Computed values

Sn substituting for P (site 1 of 3) in Ga3Al3P5As [Pmm2] (1 in 10) was studied in revPBE+D3(BJ) (remark: doubtful), where its cell spin magnetic moment equals 0.312 Bohr magnetons and its largest on-site spin moment equals 0.085 Bohr magnetons.
Within DFT-r2SCAN, a (110) film of InP (about 8 Å thick, with N for the outermost P) is found to have an electron affinity χ of 4.75 eV.
Within DFT-r2SCAN, Al(Ga) in InGa3N4 [P63mc, #186] (site fraction 1/12) is found to have a lattice parameter a of 6.535 angstrom, a c-axis length of 5.306 angstrom, an average distance from the dopant site to its 4 nearest neighbors of 1.910 angstrom and a change in cell volume per atom of -0.537 %.
Within DFT-PBEsol, the (1 1 0) surface of rutile magnesium difluoride (9.8 Å thin film) is found to have a calculated band gap E_g of 5.87 eV. When bulk MgF2 (P42/mnm) is measured, the optical gap is 11.8 eV (single crystal, approximate one-photon absorption edge).
Within DFT-PBE, the (11-20) surface of YCuOTe [P3m1, #156] (6.0 Å thin film) is found to have a calculated smallest direct gap of 1.679 eV.
Within DFT-PBEsol, Ga4AsP3 [P-43m] is found to have a calculated width of the largest electronic gap close to E_F of 1.149 eV and a calculated ε(lowest unoccupied) − ε(highest occupied) of 1.149 eV. When GaP0.75As0.25 (alloy, F-43m) is measured, the band gap is 2.12 eV (300 K, indirect, single-crystal epitaxial film, optical measurement).
Ni2GeSi [Pmm2, #25] was studied in MACE-MPA-0 (machine-learned potential), where its elastic stiffness constant C44 equals 74.99 GPa, its ν_VRH equals 0.344, its longitudinal sound velocity v_l (polycrystalline) equals 5.602 km s⁻¹, its polycrystalline transverse sound velocity equals 2.735 km s⁻¹ and its Debye temperature from elastic constants equals 395.4 K.
wurtzite aluminium antimonide [P63mc, #186] was studied in DFT-PBEsol, where its V/N equals 29.3 Å³/atom. Measurements on AlSb (F-43m) find a volume of 28.86 Å³/atom (diffraction).
Within DFT-r2SCAN, V(Te)^0 in indium(II) telluride (InTe) [Fm-3m, #225] (32-atom cell, In-rich growth conditions) is found to have a defect formation enthalpy ΔH_f of 0.74 eV.
Pb4SnS5 [I4/mmm, #139] was studied in HSEsol, where its calculated smallest direct gap equals 0.413 eV.
Within DFT (LDA), LiAgF2 [Pmn21, #31] is found to have a calculated band gap E_g of 1.03 eV.
The (0 1 0) surface of GeSiO4 [P21/c, #14] (8.7 Å thin film) was studied in DFT-r2SCAN, where its surface energy equals 1.23 J/m².
Within DFT-PBE, the (0 0 1) surface of ScAlN2 [I41/amd, #141] (8.3 Å thin film) is found to have a valence band maximum below the vacuum level of 3.67 eV.
Within WC, KZn4AsO3 [P-6m2] is found to have a V/N of 16.3 Å³/atom.
Within RPBE, the (110) surface of MnFePdSi [F-43m] (8.2 Å film) is found to have a density of states within about 0.2 eV of the Fermi energy of 0.642 states/eV per atom, a spin polarization P close to the Fermi level of 14.90 % and a largest on-site spin moment of 3.926 Bohr magnetons.
A neutral Se-on-P antisite in AlPSe4 [C2] (36-atom cell) was studied in DFT-r2SCAN, where its cell spin magnetic moment equals 1 Bohr magnetons and its largest on-site spin moment equals 0.138 Bohr magnetons.
A sheet of Mn2SbPSe6 [R3] (1 layer) was studied in DFT (LDA), where its density of states within about 0.2 eV of the Fermi energy equals 0.462 states/eV per atom, its spin polarization P close to the Fermi level equals 54.45 % and its largest on-site spin moment equals 3.668 Bohr magnetons.
V(Se)^0 (next to 3 W) in NbWS2Se2 [P3m1, #156] (24-atom cell, chemical potentials of the pure elements) was studied in optB88-vdW (remark: doubtful: it includes the strain energy of another functional's geometry), where its defect formation enthalpy ΔH_f equals 2.98 eV.
Within DFT-r2SCAN, MgCd3S4 [Pm-3m] is found to have a hole effective mass (harmonic mean over directions) of 0.488 m₀, a maximum zone-centre vibrational frequency of the computational cell of 269.9 cm-1 and a ΔH_mix relative to CdS (Fm-3m) and MgS (Fm-3m) of 21.82 meV/atom.
V(Na)^0 in hexagonal trisodium bismuthide [P63/mmc, #194] (24-atom cell, Bi-rich growth conditions) was studied in r2SCAN+D4 (remark: doubtful: it includes the strain energy of another functional's geometry), where its defect formation enthalpy ΔH_f equals 0.42 eV.
Within DFT-PBEsol, Ga4AlP5 [Imm2, #44] is found to have a calculated smallest direct gap of 1.590 eV.
ZrWAl6 [C2/m, #12] (biaxial ε_∥ = +1% on (001) ≡ {101}_tet) was studied in revTPSS, where its density of states within about 0.4 eV of the Fermi energy equals 0.324 states/eV per atom.
Within r2SCAN+rVV10, B2 MgSc is found to have an enthalpy of formation of -0.05 eV/atom.
Zn5SSe4 [I-4m2, #119] was studied in DFT-PBEsol, where its V/N equals 21.7 Å³/atom.